formula & symmetry & system & functional & remark & result & lab value \\
\hline
NbCr$_2$RuN$_2$ & P4mm & - & r2SCAN & doubtful & net spin moment 0.23 μ_B/atom & - \\
MgHg2Se3 & C2 & - & PBEsol & - & mean bond length at the Mg site for 4-fold coordination 2.652 Å & - \\
Co2Zn2O2TeSe & P3m1 & 1 + 1 superlattice & PBE & - & net spin moment 0.67 μ_B/atom & - \\
face-centered cubic palladium & - & - & LDA & - & Drude ħω_p (rms average over x, y and z) 7.026 eV; directionally averaged resistivity–mean free path product 4.326 10⁻¹⁶ Ω m² & plasma energy 5.46 eV (Drude fit by eye to infrared optical constants) \\
SbBiSeTe$_2$ & - & freestanding sheet & PBE+D3 & - & theoretical smallest valence-to-conduction band gap at the same k-point 1.080 eV & - \\
SnGeSi$_4$ & Pmma & 2/2 superlattice & PBEsol & - & bulk modulus 77 GPa & - \\
Mn6Hg2CN & P4/mmm & - & PBE & - & ΔE$_f$ 0.00 eV per atom & - \\
TaWSe$_2$S$_2$ & P$\bar{6}$m2 & 2/2 superlattice & PBE+D3(BJ) & doubtful & electronic DOS in a window of about ±0.4 eV centered on the Fermi energy 0.385 states/eV per atom & - \\